[r2SCAN] ErLa3O6 (R-3): shear modulus G = 46 GPa, modulus of elasticity in tension = 124 GPa
[r2SCAN+U] VTiO4 (I41md): shear modulus G = 118 GPa, modulus of elasticity in tension = 307 GPa
[r2SCAN] GeSi2N4 (R-3): shear modulus G = 115 GPa, modulus of elasticity in tension = 298 GPa
[r2SCAN] Al7AuSr2 (P-4m2): shear modulus G = 36 GPa, modulus of elasticity in tension = 91 GPa
[r2SCAN+rVV10] CdRaSiTe4 (Ama2): shear modulus G = 12 GPa, modulus of elasticity in tension = 32 GPa
[r2SCAN+U] Ba3Ni2CrP6O21 (P-1): shear modulus G = 34 GPa, modulus of elasticity in tension = 87 GPa
[r2SCAN+D4] Sb3AsTe2 (P-3m1): shear modulus G = 21 GPa, modulus of elasticity in tension = 53 GPa
[r2SCAN+rVV10] CdPbS2 (R-3m): shear modulus G = 29 GPa, modulus of elasticity in tension = 76 GPa
[r2SCAN] Au17Zr36C18P (P-6m2): shear modulus G = 57 GPa, modulus of elasticity in tension = 154 GPa
[r2SCAN+rVV10] Ge34Sb5 (P-1): shear modulus G = 40 GPa, modulus of elasticity in tension = 98 GPa
[r2SCAN] VAlBeO4 (Pnma): shear modulus G = 133 GPa, modulus of elasticity in tension = 334 GPa
[r2SCAN+U+rVV10] Fe6Ba4O12Se (I-43m): shear modulus G = 20 GPa, modulus of elasticity in tension = 55 GPa
[PBEsol] Be30La2Si3 (P-6): shear modulus G = 109 GPa, modulus of elasticity in tension = 245 GPa
[r2SCAN+rVV10] beryllium molybdate (I-4): shear modulus G = 11 GPa, modulus of elasticity in tension = 22 GPa
[r2SCAN+U+rVV10] FeAs2O4 (P42/mbc): shear modulus G = 25 GPa, modulus of elasticity in tension = 66 GPa
[r2SCAN] Hf2Lu3N5 (I4/mmm): shear modulus G = 174 GPa, modulus of elasticity in tension = 415 GPa
[r2SCAN+U] Al2Ni2KSbSi2O12 (C2): shear modulus G = 34 GPa, modulus of elasticity in tension = 87 GPa
[r2SCAN] Co2Ta2GeSi (I-42d): shear modulus G = 121 GPa, modulus of elasticity in tension = 305 GPa
[r2SCAN+rVV10] AlCdBS4 (I-4): shear modulus G = 26 GPa, modulus of elasticity in tension = 69 GPa
[r2SCAN] perovskite CrCaO3: shear modulus G = 109 GPa, modulus of elasticity in tension = 276 GPa
[r2SCAN] Ag4Ti5 (I4/mmm): shear modulus G = 44 GPa, modulus of elasticity in tension = 118 GPa
[r2SCAN] Ti8CrB18 (P6/mmm): shear modulus G = 256 GPa, modulus of elasticity in tension = 575 GPa
[r2SCAN] Zn2BaAs2 (P-3m1): shear modulus G = 35 GPa, modulus of elasticity in tension = 87 GPa
[r2SCAN] Ti2AlC (R-3m): shear modulus G = 113 GPa, modulus of elasticity in tension = 268 GPa [measured: Ti2AlC (P63/mmc): shear modulus = 118 GPa, Young's modulus = 277 GPa (polycrystal, ultrasonic speeds of sound)]
[r2SCAN+U] Mo3Mg9O16 (P2): shear modulus G = 67 GPa, modulus of elasticity in tension = 174 GPa
[r2SCAN] SnLa3LiTe3 (P21/m): shear modulus G = 18 GPa, modulus of elasticity in tension = 46 GPa
[r2SCAN] ZnTlKB2O5 (P-1): shear modulus G = 8 GPa, modulus of elasticity in tension = 21 GPa
[r2SCAN+rVV10] Rh2Cu2Zn2Ge (I4/mmm): shear modulus G = 68 GPa, modulus of elasticity in tension = 181 GPa
[r2SCAN+rVV10] MgY2Te4 (Pnma): shear modulus G = 18 GPa, modulus of elasticity in tension = 48 GPa
[r2SCAN] Pt7Rh7Ru2Ta4 (P4/mmm): shear modulus G = 142 GPa, modulus of elasticity in tension = 365 GPa
[PBEsol] MoZr18Sc17 (P312): shear modulus G = 28 GPa, modulus of elasticity in tension = 75 GPa
[r2SCAN] Al2Ti4Te (P4/nmm): shear modulus G = 53 GPa, modulus of elasticity in tension = 137 GPa